Computed values

Task: estimate the HSEsol result for HfPd2P2 (hafnium palladium phosphide) (P-3m1).
Answer: calculated energy band gap 0.0 eV

Task: estimate the HSEsol result for ordered Sc0.5Ga0.5N (Pmn2_1).
Answer: calculated energy band gap 3.6 eV

Task: estimate the r2SCAN result for HfBaAs2O8 (C2/m) (at 16 GPa).
Answer: calculated energy band gap 4.5 eV

Task: estimate the r2SCAN+rVV10 result for YFe2P2 (I4/mmm).
Answer: calculated energy band gap 0.0 eV

Task: estimate the r2SCAN50 result for bismuth disulfide (BiS2) (P-1).
Answer: calculated energy band gap 3.7 eV
When BiS2 (C2/m) is measured, the optical gap is 1.1 eV (at an unstated temperature, by UV-Vis-NIR spectroscopy).

Q: What does rVV10 give for ZrP2O6F2 (P-3m1) (under biaxial strain of +1% in the (0001) plane)?
A: The calculated energy band gap is 4.0 eV.

Q: What does PBEsol give for the Mg-Y-Pt compound MgYPt2 (Fm-3m)?
A: The calculated energy band gap is 0.0 eV.

Task: estimate the HSE06+D3(BJ) result for germanium disulfide (GeS2) (P4_2/nmc) (under +3.6% shear between [100] and [001]).
Answer: calculated energy band gap 2.4 eV
Measurements on unstrained GeS2 (amorphous) find an optical gap of 3.2 eV (298 K, approximate).

Q: What does HSE06 give for MgZn2Te3 (magnesium zinc telluride) (C222_1) (in the unit cell of CdZn2Te3)?
A: The calculated energy band gap is 2.4 eV.

Q: What does HSE06 give for AlZnSbTe (R3m) (+2% strain along [1-100], no Poisson relaxation)?
A: The calculated energy band gap is 1.9 eV.

Q: What does PBEsol give for Ga4PAsSb2 (P-4m2) (on the lattice of In4PAsSb2)?
A: The calculated energy band gap is 0.0 eV.

Task: estimate the HSE06 result for tetragonal platinum(II) sulfide (under +0.75% shear between [110] and [001]).
Answer: calculated energy band gap 1.6 eV
Experimentally, PtS (tetragonal, B17, P42/mmc) has a band gap of 0.64 eV (polycrystal, thermal gap, p-type).

Task: estimate the DD-r2SCANH result for lead zirconate (PbZrO3) (R-3c) (in the unit cell of BaZrO3).
Answer: calculated energy band gap 4.3 eV

Q: What does HSEsol give for Rh2PdAuNi4Ge4 (I4mm) (-0.8% biaxial strain in the (001) plane)?
A: The calculated energy band gap is 0.0 eV.

Task: estimate the DD-RSH-CAM result for MoInO4F (C2/m) (at 6 GPa).
Answer: calculated energy band gap 7.0 eV

Q: What does r2SCAN give for ordered Pd2In0.5Ga0.5Al2 (C2/m) (-3% strain along [001], no Poisson relaxation)?
A: The calculated energy band gap is 0.0 eV.